Crystal & Space group & Case & Method & Remark & Result & observed \\
\hline
rhombohedral NaAg$_3$NiPdO$_6$ & No. 161 & temperature: 600, bands: hse06, carriers: electrons, doping: 19 & perturbation theory (r²SCAN) & - & high-frequency dielectric constant ε$_∞$ used in the AMSET calculation 12.2 & - \\
spinel Zr$_3$N$_4$ & - & - & r²SCANh & - & mean atomic volume 13.6 Å3/atom & Zr3N4 (I-43d): volume 10.94 Å³/atom (diffraction) \\
Fe3CoSi4 & P1 & - & DFT-r2SCAN & - & magnetization M 0.39 μB/atom & - \\
rhombohedral PbGeTe$_2$(10$\bar{1}$4) & No. 160 & - & r²SCAN+rVV10 & - & γ$_{surf}$ 0.34 J m⁻² & - \\
trigonal YSc$_2$Se$_3$ & No. 164 & - & DFT-PBEsol & - & theoretical density 5.55 g/cm3; formation energy with respect to competing phases 31 meV atom⁻¹; total density of states (TDOS) at E$_F$ 0.55 per eV per atom & - \\
monoclinic BeAlF$_5$ & No. 15 & temperature: 300 & DFT-r2SCAN & - & κ$_L$ along c at room temperature (r2SCAN-BTE) 10.61 W/(m K) & - \\
monoclinic GaAl$_3$O$_6$ & No. 8 & - & DFT-HSE06 & - & mean atomic volume 9.6 Å3/atom & - \\
V3Fe2SiN & Fd-3m & no spin & DFT-r2SCAN & - & mean atomic volume 10.6 Å3/atom & - \\
monoclinic TiTaB$_2$(20$\bar{1}$) & No. 11 & - & DFT-r2SCAN & - & γ$_{surf}$ 3.55 J m⁻² & - \\
MgGa5O8 & P4332 & - & DFT-r2SCAN & - & magnetization M 0.00 μB/atom & - \\
tetragonal TiOF & No. 123 & - & DFT-r2SCAN & the magnetic order is undecided & magnetization M 0.00 μB/atom & - \\
monoclinic MgAl$_2$Ti$_3$O$_{10}$ & No. 8 & - & DFT-HSE06 & - & theoretical energy gap 4.31 eV & - \\
CdZnInSbTe2 & Cc & - & r²SCAN+rVV10 & - & theoretical energy gap 0.93 eV & - \\
orthorhombic (SF$_3$)(BF$_4$) & No. 62 & - & optB86b-vdW & - & theoretical density 2.52 g/cm3; formation energy with respect to competing phases -49 meV atom⁻¹ & - \\
orthorhombic RbNaMgCl$_4$ & No. 62 & - & r²SCAN, at 300 K with vibrations & - & mean atomic volume at room temperature (r²SCAN, lattice vibrations included) 32.95 Å3/atom & - \\
tetragonal Zn$_3$InO$_4$ & No. 121 & spin-orbit: if heavy & anisotropic Eliashberg theory in r²SCAN & - & superconducting transition temperature from anisotropic Eliashberg theory in r2SCAN, including any correction for spin-orbit coupling 1.3 K & - \\